{"compound": "alpha-MoO3", "space_group": "Pnma", "method": "r2SCAN+rVV10", "formation energy from the elements [eV/atom]": -2.07, "experimental value": "formation enthalpy = -180.3 kcal/mol (orthorhombic MoO3 type, 298 K)"}
{"compound": "MgCN2 (magnesium carbodiimide)", "space_group": "No. 62", "method": "r2SCAN", "magnetic moment per atom [μB/atom]": 0.00}
{"compound": "ordered Cs0.25Li0.75N3", "space_group": "No. 5", "method": "r2SCAN", "remark": "without LO-TO splitting", "ω_max(Γ) [1/cm]": 2251}
{"compound": "Ag2Te", "space_group": "P21/m", "method": "PBE", "cell volume per atom [A^3/atom]": 61.3, "experimental value": "Ag2Te (P21/c): volume = 22.56 Å³/atom (297 K, diffraction)"}
{"compound": "Bi2PtRuZr2", "space_group": "No. 122", "method": "r2SCAN", "formation energy from the elements [eV/atom]": -0.73}
{"compound": "CdI2-type vanadium(IV) telluride", "system": "double counting: fixed, kelvin: 600", "method": "PBEsol+DMFT at 600 K with a fixed double counting", "magnetic-ion share of the DMFT DOS at the gap edge where that share is smaller (0 if gapless or if a wide band sets the gap) [%]": 0.0}
{"compound": "AlMnMgH6", "space_group": "No. 216", "method": "r2SCAN", "cell volume per atom [A^3/atom]": 6.6}
{"compound": "Bi2O3 (bismuth sesquioxide)", "space_group": "No. 114", "method": "r2SCAN", "mass per unit volume [g cm⁻³]": 8.91, "signed distance to the hull of all other phases (positive above) [meV/atom]": 8, "atomization energy per atom [eV/atom]": 3.89, "experimental value": "density = 9.17 g/cm³ (β, metastable phase); Bi2O3 (P21/c): cohesive energy = 1735.6 kJ/mol (298.15 K, enthalpy of atomisation at 298 K)"}
{"compound": "CuGaF6", "space_group": "P321", "method": "PBE", "cell volume per atom [A^3/atom]": 11.4}
{"compound": "GeSbI", "space_group": "No. 156", "method": "r2SCAN+D4", "cell volume per atom [A^3/atom]": 34.7}
{"compound": "Ni2WB2", "space_group": "No. 65", "method": "r2SCAN", "shear modulus μ [GPa]": 131, "Young's modulus of elasticity [GPa]": 343}
{"compound": "BeK6Si8", "space_group": "No. 205", "method": "HSE06", "theoretical E_g [eV]": 2.28}